Computed values

[DFT-PBEsol] KLaCo4P4 [P4/mmm]: ΔE_f = -0.8 eV/atom
[DFT-r2SCAN] La2Ni6Be11 [R-3m]: density ρ = 5.69 g/cm^3, formation energy with respect to competing phases = 126 meV per atom, cohesive energy (E_coh) = 4.29 eV/atom, electronic density of states at the Fermi level N(E_F) = 0.50 per eV per atom
[DFT-HSE06] PdBrF [Pmmn]: calculated bandgap = 1.7 eV
[DFT-HSE06] elpasolite Cs2NaYF6 [Fm-3m]: net magnetic moment μ = 0.0 μB/atom
[r²SCAN+rVV10] HfTe3 [P21/m]: calculated electronic band gap of an unsupported layer = 0.00 eV
[diffusion Monte Carlo on cohesion (with LDA's fixed nodes, against r²SCAN+rVV10)] B4C [Cm]: change in cohesive energy on going from DFT to diffusion QMC = -0.21 eV/atom
[DFT-PBE] BaCO3 [P21/m]: ΔE_f = -2.2 eV/atom; vs expt.: BaCO3 (Pnma): formation enthalpy -1213 kJ/mol (at 298 K)
[DFT-r2SCAN] Pt2BiSb [P-6m2]: compression modulus = 127 GPa
[r²SCAN+rVV10] LuHBr [R-3m]: density ρ = 7.62 g/cm^3, formation energy with respect to competing phases = -52 meV per atom, cohesive energy (E_coh) = 4.16 eV/atom, electronic density of states at the Fermi level N(E_F) = 0.12 per eV per atom
[DFT-r2SCAN] TaReIr [P63/mmc]: ΔE_f = -0.3 eV/atom
[r²SCAN+U+rVV10] Cs2CoCl4 [Pnma]: calculated E_g^dir = 3.66 eV
[DFT-PBE] CeTc4P2 [Cmmm]: ΔE_f = -0.7 eV/atom
[DFT-PBEsol] CuHBr2F [Pnma]: density ρ = 4.19 g/cm^3, electronic density of states at the Fermi level N(E_F) = 0.43 per eV per atom
[DFT-HSE06] CuTe2I [P21/c]: calculated E_g^dir = 1.62 eV; vs expt.: optical gap 1.2 eV (single crystal, 298 K, spectral reflectance)
[DFT-HSE06] LiCoAsO4 [I-42d]: volume = 10 Å³ per atom
[DFT-r2SCAN] Li3YBi2 [I-42d]: ΔE_f = -0.7 eV/atom
[DFT-r2SCAN] NaCuFe2O4 [P21]: ΔE_f = -1.5 eV/atom
[DFT-PBE] TaRuSi [Ima2]: volume = 15 Å³ per atom
[r²SCAN+D4] 1T-HfTe2: density ρ = 7.62 g/cm^3, formation energy with respect to competing phases = -133 meV per atom, electronic density of states at the Fermi level N(E_F) = 0.10 per eV per atom
[DD-RSH-CAM with spin-orbit coupling] Tl2BaTe2 [R-3m]: calculated bandgap = 1.7 eV
[DFT-PBE] Li6NBr3 [Fm-3m]: net magnetic moment μ = 0.0 μB/atom
[DFT-r2SCAN] hexagonal diamond Si: modulus of rigidity = 67.7 GPa, elastic modulus (E) = 165 GPa; vs expt.: Si (diamond cubic, Fd-3m): shear modulus 63.7 GPa (300 K, square root of c44(c11-c12)/2 from single-crystal constants); Si (diamond, Fd-3m): Young's modulus 169 GPa (298 K, in the (111) plane)
[DFT (LDA)] Gd2Mg3Tl3 [Fmmm]: ΔE_f = -0.3 eV/atom
[DFT-r2SCAN] NaNb3Se6 [P-62m]: ΔE_f = -1.1 eV/atom